Relaxed structures from a DFT study of Zr on Mg's site in MgO (Fm-3m)

They can include metastable forms, forms that only their symmetry keeps from distorting, and reference structures, such as a clean host or a free molecule. Many lattices were held, and may come from another functional.

A supercell with the defect (31 Mg, 32 O and 1 Zr atoms, charge +1, net moment 1 μB), relaxed in r2SCAN:
64
Lattice="0 8.3859 0 -8.3859 0 0 0 0 8.3859" pbc="T T T"
O -6.205 0 0
Mg -4.193 0 0
O -2.181 0 0
Zr 0 -0.001 0
Mg -6.256 2.129 0
O -4.193 2.105 0
Mg -2.129 2.129 0
O 0 2.18 0
O -6.28 4.193 0
Mg -4.192 4.193 0
O -2.105 4.193 0
Mg 0 4.192 0
O 0 6.204 0
Mg -6.257 6.256 0
O -4.193 6.28 0
Mg -2.129 6.256 0
Mg -6.232 0 2.136
O -4.193 0 2.108
Mg -2.155 0 2.136
O 0 0 2.107
O -6.298 2.088 2.094
Mg -4.193 2.107 2.099
O -2.088 2.087 2.094
Mg 0 2.154 2.136
Mg -6.279 4.193 2.099
O -4.193 4.193 2.1
Mg -2.106 4.193 2.099
O 0 4.192 2.108
Mg 0 6.231 2.136
O -6.298 6.298 2.094
Mg -4.193 6.279 2.099
O -2.088 6.298 2.094
O -6.296 0 4.193
Mg -4.193 0 4.193
O -2.09 0 4.193
Mg 0 0 4.193
Mg -6.281 2.104 4.193
O -4.193 2.094 4.193
Mg -2.104 2.104 4.193
O 0 2.089 4.193
O -6.291 4.193 4.193
Mg -4.192 4.193 4.193
O -2.094 4.193 4.193
Mg 0 4.192 4.193
Mg -6.281 6.281 4.193
O -4.193 6.292 4.193
Mg -2.104 6.281 4.193
O 0 6.296 4.193
Mg -6.232 0 6.25
Mg -2.155 0 6.25
Mg 0 6.231 6.25
O -4.193 0 6.278
O 0 0 6.279
O -6.298 2.088 6.292
Mg -4.193 2.107 6.287
O -2.088 2.087 6.292
Mg 0 2.154 6.25
Mg -6.279 4.193 6.287
O -4.193 4.193 6.286
Mg -2.106 4.193 6.287
O 0 4.192 6.278
O -6.298 6.298 6.292
Mg -4.193 6.279 6.287
O -2.088 6.298 6.292

A supercell with the defect (107 Mg, 108 O and 1 Zr atoms, charge +1, net moment 1 μB), relaxed in r2SCAN:
216
Lattice="0 12.5789 0 -12.5789 0 0 0 0 12.5789" pbc="T T T"
O -10.39 0 0
Mg -8.346 0 0
O -6.289 0 0
Mg -4.233 0 0
O -2.189 0 0
Zr 0 0 0
Mg -10.444 2.134 0
O -8.375 2.104 0
Mg -6.289 2.107 0
O -4.203 2.104 0
Mg -2.134 2.134 0
O 0 2.189 0
O -10.474 4.203 0
Mg -8.375 4.204 0
O -6.289 4.197 0
Mg -4.204 4.204 0
O -2.104 4.203 0
Mg 0 4.233 0
Mg -10.471 6.289 0
O -8.381 6.289 0
Mg -6.289 6.289 0
O -4.197 6.289 0
Mg -2.107 6.289 0
O 0 6.289 0
Mg 0 8.346 0
O -10.475 8.375 0
Mg -8.375 8.375 0
O -6.289 8.381 0
Mg -4.204 8.375 0
O -2.104 8.375 0
Mg -10.445 10.444 0
Mg -2.134 10.444 0
O 0 10.39 0
O -8.375 10.475 0
Mg -6.289 10.471 0
O -4.203 10.475 0
Mg -10.414 0 2.138
O -8.371 0 2.103
Mg -6.289 0 2.106
O -4.208 0 2.103
Mg -2.166 0 2.138
O 0 0 2.106
O -10.489 2.09 2.091
Mg -8.373 2.106 2.101
O -6.289 2.099 2.099
Mg -4.206 2.106 2.101
O -2.09 2.09 2.091
Mg 0 2.165 2.138
Mg -10.473 4.206 2.101
O -8.386 4.193 2.098
Mg -6.289 4.198 2.1
O -4.193 4.193 2.098
Mg -2.105 4.206 2.101
O 0 4.208 2.103
O -10.48 6.289 2.099
Mg -8.381 6.29 2.1
O -6.289 6.289 2.099
Mg -4.198 6.289 2.1
O -2.098 6.289 2.099
Mg 0 6.289 2.106
Mg -10.473 8.373 2.101
O -8.386 8.386 2.098
Mg -6.289 8.381 2.1
O -4.193 8.386 2.098
Mg -2.106 8.373 2.101
O 0 8.371 2.103
Mg 0 10.413 2.138
O -10.489 10.489 2.091
Mg -8.373 10.473 2.1
O -6.289 10.48 2.098
Mg -4.206 10.473 2.101
O -2.09 10.489 2.091
O -10.484 0 4.192
Mg -8.373 0 4.205
O -6.289 0 4.198
Mg -4.206 0 4.205
O -2.095 0 4.192
Mg 0 0 4.22
Mg -10.476 2.103 4.202
O -8.387 2.096 4.193
Mg -6.289 2.101 4.197
O -4.191 2.096 4.193
Mg -2.103 2.103 4.202
O 0 2.095 4.192
O -10.483 4.192 4.193
Mg -8.383 4.196 4.196
O -6.289 4.193 4.194
Mg -4.196 4.196 4.196
O -2.096 4.192 4.193
Mg 0 4.206 4.205
Mg -10.478 6.29 4.197
O -8.386 6.289 4.194
Mg -6.289 6.29 4.196
O -4.193 6.289 4.194
Mg -2.101 6.289 4.197
O 0 6.289 4.198
O -10.483 8.387 4.193
Mg -8.383 8.383 4.196
O -6.289 8.386 4.194
Mg -4.196 8.383 4.196
O -2.096 8.387 4.193
Mg 0 8.373 4.205
Mg -10.476 10.476 4.201
O -8.387 10.483 4.193
Mg -6.289 10.478 4.196
O -4.192 10.483 4.193
Mg -2.103 10.476 4.202
O 0 10.484 4.192
Mg -10.476 0 6.289
O -8.387 0 6.289
Mg -6.289 0 6.289
O -4.192 0 6.289
Mg -2.103 0 6.289
O 0 0 6.289
O -10.484 2.095 6.29
Mg -8.383 2.1 6.29
O -6.289 2.097 6.29
Mg -4.196 2.1 6.29
O -2.095 2.095 6.29
Mg 0 2.103 6.29
Mg -10.478 4.196 6.29
O -8.386 4.192 6.29
Mg -6.289 4.195 6.29
O -4.192 4.192 6.29
Mg -2.1 4.196 6.29
O 0 4.192 6.29
O -10.482 6.289 6.289
Mg -8.384 6.289 6.289
O -6.289 6.289 6.289
Mg -4.195 6.289 6.289
O -2.096 6.289 6.289
Mg 0 6.289 6.289
Mg -10.478 8.383 6.289
O -8.386 8.386 6.289
Mg -6.289 8.384 6.289
O -4.192 8.386 6.289
Mg -2.1 8.383 6.289
O 0 8.386 6.289
O -10.484 10.484 6.289
Mg -8.383 10.479 6.289
O -6.289 10.482 6.289
Mg -4.196 10.478 6.289
O -2.095 10.484 6.289
Mg 0 10.476 6.289
O -10.484 0 8.387
Mg -8.373 0 8.374
O -6.289 0 8.381
Mg -4.206 0 8.374
O -2.095 0 8.387
Mg 0 0 8.359
Mg -10.476 2.103 8.378
O -8.387 2.096 8.386
Mg -6.289 2.1 8.382
O -4.191 2.096 8.386
Mg -2.103 2.103 8.377
O 0 2.095 8.387
O -10.483 4.191 8.386
Mg -8.383 4.196 8.383
O -6.289 4.193 8.385
Mg -4.196 4.196 8.383
O -2.096 4.191 8.386
Mg 0 4.206 8.374
Mg -10.478 6.289 8.382
O -8.386 6.289 8.385
Mg -6.289 6.289 8.383
O -4.193 6.289 8.385
Mg -2.101 6.289 8.382
O 0 6.289 8.381
O -10.483 8.387 8.386
Mg -8.383 8.383 8.383
O -6.289 8.386 8.385
Mg -4.196 8.383 8.383
O -2.096 8.387 8.386
Mg 0 8.372 8.373
Mg -10.476 10.476 8.377
O -8.387 10.483 8.386
Mg -6.289 10.478 8.382
O -4.192 10.483 8.386
Mg -2.103 10.475 8.377
O 0 10.483 8.387
Mg -10.414 0 10.441
Mg -2.166 0 10.441
Mg 0 2.165 10.441
Mg 0 10.413 10.441
O -8.371 0 10.476
Mg -6.289 0 10.473
O -4.208 0 10.476
O 0 0 10.473
O -10.489 2.09 10.488
Mg -8.373 2.106 10.478
O -6.289 2.098 10.48
Mg -4.206 2.106 10.478
O -2.09 2.09 10.488
Mg -10.473 4.206 10.478
O -8.386 4.193 10.481
Mg -6.289 4.198 10.479
O -4.193 4.193 10.481
Mg -2.106 4.206 10.478
O 0 4.207 10.476
O -10.48 6.289 10.48
Mg -8.381 6.289 10.479
O -6.289 6.289 10.48
Mg -4.198 6.289 10.479
O -2.098 6.289 10.48
Mg 0 6.289 10.473
Mg -10.473 8.373 10.478
O -8.386 8.386 10.481
Mg -6.289 8.381 10.478
O -4.193 8.385 10.481
Mg -2.106 8.373 10.478
O 0 8.371 10.475
O -10.489 10.489 10.488
Mg -8.373 10.473 10.478
O -6.289 10.48 10.48
Mg -4.206 10.473 10.478
O -2.09 10.489 10.488

A supercell with the defect (31 Mg, 32 O and 1 Zr atoms, charge +1, net moment 1 μB), relaxed in HSE06 with r2SCAN's correction to the forces for the k-mesh:
64
Lattice="0 8.3936 0 -8.3936 0 0 0 0 8.3936" pbc="T T T"
O -6.217 0 0
Mg -4.197 0 0
O -2.176 -0.001 0
Zr 0 0 0
Mg -6.262 2.131 0
O -4.196 2.107 0
Mg -2.131 2.131 0
O 0 2.176 0
O -6.286 4.196 0
Mg -4.196 4.196 0
O -2.107 4.196 0
Mg 0 4.196 0
O 0 6.217 0
Mg -6.262 6.262 0
O -4.197 6.286 0
Mg -2.131 6.262 0
Mg -6.237 0 2.139
O -4.197 0 2.11
Mg -2.157 0 2.139
O 0 0 2.102
O -6.303 2.09 2.096
Mg -4.197 2.108 2.101
O -2.09 2.09 2.096
Mg 0 2.156 2.139
Mg -6.285 4.196 2.101
O -4.197 4.196 2.102
Mg -2.108 4.196 2.101
O 0 4.196 2.11
Mg 0 6.236 2.139
O -6.303 6.303 2.096
Mg -4.197 6.284 2.101
O -2.09 6.303 2.096
O -6.302 0 4.197
Mg -4.197 0 4.197
O -2.091 0 4.197
Mg 0 0 4.197
Mg -6.287 2.106 4.197
O -4.197 2.096 4.197
Mg -2.106 2.106 4.197
O 0 2.091 4.197
O -6.297 4.196 4.197
Mg -4.197 4.196 4.197
O -2.096 4.196 4.197
Mg 0 4.196 4.197
Mg -6.287 6.287 4.197
O -4.197 6.297 4.197
Mg -2.106 6.287 4.197
O 0 6.302 4.197
Mg -6.237 0 6.255
O -4.197 0 6.284
Mg -2.157 0 6.255
O 0 0 6.291
O -6.303 2.09 6.298
Mg -4.197 2.108 6.292
O -2.09 2.09 6.298
Mg 0 2.156 6.255
Mg -6.285 4.196 6.292
O -4.197 4.197 6.292
Mg -2.108 4.196 6.292
O 0 4.196 6.284
Mg 0 6.236 6.255
O -6.303 6.303 6.298
Mg -4.197 6.285 6.292
O -2.09 6.303 6.298

A supercell with the defect (31 Mg, 32 O and 1 Zr atoms, charge +1, net moment 1 μB), relaxed in PBEsol with r2SCAN's correction to the forces for the k-mesh:
64
Lattice="0 8.4158 0 -8.4158 0 0 0 0 8.4158" pbc="T T T"
Mg -4.208 0 0
O -2.18 0.002 0
Zr 0 0 0
Mg -6.282 2.133 0
O -4.208 2.111 0
Mg -2.134 2.134 0
O -0.002 2.179 0.001
O -6.304 4.207 0
Mg -4.208 4.208 0
O -2.111 4.208 0
Mg 0 4.208 0
O -8.413 6.236 0
Mg -6.281 6.281 0
O -4.207 6.304 0
Mg -2.133 6.282 0
O -6.236 8.413 0.001
Mg -6.255 -0.001 2.142
O -4.208 0 2.114
Mg -2.16 0 2.142
O 0.001 0 2.104
O -6.32 2.095 2.101
Mg -4.208 2.114 2.106
O -2.095 2.095 2.102
Mg 0 2.16 2.142
Mg -6.301 4.207 2.106
O -4.208 4.208 2.107
Mg -2.114 4.208 2.106
O 0 4.208 2.114
O -6.32 6.32 2.102
Mg -4.208 6.301 2.106
O -2.095 6.32 2.101
Mg 0 6.255 2.142
O -6.321 0 4.208
Mg -4.208 0 4.208
O -2.095 0 4.208
Mg 0 0 4.208
Mg -6.304 2.112 4.208
O -4.208 2.101 4.208
Mg -2.112 2.112 4.208
O 0 2.095 4.208
O -6.315 4.207 4.208
Mg -4.208 4.208 4.208
O -2.101 4.208 4.208
Mg 0 4.208 4.208
Mg -6.303 6.303 4.208
O -4.207 6.315 4.208
Mg -2.112 6.304 4.208
O 0 6.32 4.208
Mg -6.256 -0.001 6.274
O -4.208 0 6.302
Mg -2.16 0 6.274
O -6.321 2.095 6.314
Mg -4.208 2.114 6.31
O -2.095 2.095 6.314
Mg 0 2.16 6.274
Mg -6.301 4.207 6.31
O -4.208 4.208 6.309
Mg -2.114 4.208 6.31
O 0 4.207 6.302
O -6.32 6.32 6.314
Mg -4.208 6.301 6.31
O -2.095 6.32 6.314
Mg 0.001 6.255 6.274
O 0 8.415 6.312
